Calculated properties

## hexagonal InHf$_{3}$N$_{2}$ (10$\bar{1}$0) in P6$_{3}$/mmc, #194
the study of adsorption in HSE06+D4 (starting from r2SCAN's structures) results
adsorption energy of hydrogen from HSE06 with the D4 dispersion correction: -0.84 eV
adsorption energy of nitrogen from HSE06 with the D4 dispersion correction: -1.65 eV
E$_{ads}$(H) − E$_{ads}$(N) (HSE06+D4): 0.82 eV

## B2 RhGa (110), sites: 1
RPA, on RPBE's structures results
RPA adsorption energy of H: -0.19 eV
RPA adsorption energy of S: -1.06 eV
E$_{ads}$(H) − E$_{ads}$(S) (RPA): 0.87 eV

## orthorhombic Zr$_{4}$ZnGa$_{3}$ (001) in Pmm2, #25
the study of adsorption in HSE06 (starting from r2SCAN's structures) results
N adsorption energy (HSE06): -1.92 eV

## tetragonal CuAl$_{3}$P$_{2}$Se$_{2}$ in P$\bar{4}$m2, #115
DFT (r2SCAN) results
net magnetization: 0.00 μB/atom

## hexagonal Sc$_{2}$BiTe in P6$_{3}$/mmc, #194, spin-paired calculation
r2SCAN+rVV10 results
D$_{calc}$: 6.78 g/cc
atomisation energy per atom: 4.48 eV/atom
DOS(E$_{F}$): 0.655 per eV per atom

## monoclinic TiTe$_{3}$ in P2$_{1}$/m, #11
rev-vdW-DF2 results
volume: 26.9 A^3/atom

## orthorhombic Gd$_{2}$O$_{2}$(CO$_{3}$) in Cmcm, #63
DFT (r2SCAN) results
largest atomic magnetic moment: 6.87 Bohr magnetons
saturation magnetic polarisation J$_{s}$: 0.00 T
magnetic energy difference ΔE = E$_{other}$ − E$_{FM}$ (lowest-energy other order): -3 meV per magnetic atom

## C11b NbSi$_{2}$ (110) in I4/mmm, #139
DFT (r2SCAN) results
electron work function: 3.89 eV
observed: NbSi2 (P6222): work function = 4.19 eV (298 K)

## orthorhombic Ti$_{3}$IrO (150) in Cmcm, #63
DFT (r2SCAN) results
surface energy per unit area: 2.09 J/m²

## monoclinic BaHCl$_{3}$ in P2$_{1}$/m, #11
an estimate of Ce³⁺'s light (r2SCAN+U ΔSCF and a learned potential's force constants, scaled to measurement) results
estimated Ce³⁺ 5d–4f photoluminescence (PL) energy: 3.59 eV

## monoclinic Rb$_{3}$OF in C2/c, #15
DFT (r2SCAN) results
D$_{calc}$: 3.28 g/cc
E$_{hull}$ (compound itself excluded from the hull): 54 meV atom⁻¹
atomisation energy per atom: 2.92 eV/atom

## orthorhombic Fe$_{3}$Ir$_{13}$ in Amm2, #38, neutral iron vacancy (V$_{\mathrm{Fe}}$)
DFT (r2SCAN) results
change in net magnetic moment per vacancy: 3.69 Bohr magnetons

## orthorhombic ScCuIn$_{2}$ in Cmcm, #63
r2SCAN+rVV10 results
computed E$_{g}$: 0.00 eV

## Er4BTe3 in Cmmm
r2SCAN+rVV10 results
remark: 4f moments left out
net magnetization: 0.00 μB/atom

## BaMg8Hg16Cd7S32 in I-42m
HSEsol results
volume: 24.6 A^3/atom

## orthorhombic In$_{5}$As$_{3}$Se$_{3}$ in Pmm2, #25
DFT (r2SCAN) results
computed E$_{g}$: 0.38 eV

## orthorhombic Au$_{8}$In$_{2}$Al in Immm, #71
DFT (r2SCAN) results
formation energy: -0.18 eV/atom

## sphalerite (ZnS)
hybrid DFT (HSE06) results
B (HSE06): 75 GPa
HSE06 shear modulus G: 35 GPa
modulus of elasticity (HSE06): 90 GPa
observed: bulk modulus = 77.1 GPa (cubic), shear modulus = 31.5 GPa (sphalerite, 298 K, isotropic average), Young's modulus = 74.5 GPa (Cleartran)

## tetragonal PbHfO$_{3}$ in I4/m, #87
hybrid DFT (HSE06) results
volume: 17.4 A^3/atom
observed: PbHfO3 (Pbam): volume = 14.10 Å³/atom (100 K, diffraction)

## monoclinic Nd$_{2}$HgO$_{4}$ (111) in C2/m, #12
DFT (r2SCAN) results
surface energy per unit area: 0.70 J/m²

## InSb, nitrogen interstitial (N$_{\mathrm{i}}$)
a hydrogen-like model (on r2SCAN's band mass) results
remark: a hydrogen-like estimate
E$_{C}$ − E$_{D}$: 0.00 eV
ionisation energy of the defect's deepest level with respect to the closer band edge: 0.00 eV

## monoclinic CuPt$_{2}$S$_{4}$ in P2/m, #10
hybrid DFT (HSE06) results
computed E$_{g}$: 0.90 eV

## orthorhombic Er$_{4}$O$_{4}$S$_{3}$ in Amm2, #38
DFT (r2SCAN) results
remark: 4f moments left out
net magnetization: 0.00 μB/atom

## monoclinic HfTe$_{3}$ (10$\bar{2}$) in P2$_{1}$/m, #11
DFT (LDA) results
surface energy per unit area: 0.31 J/m²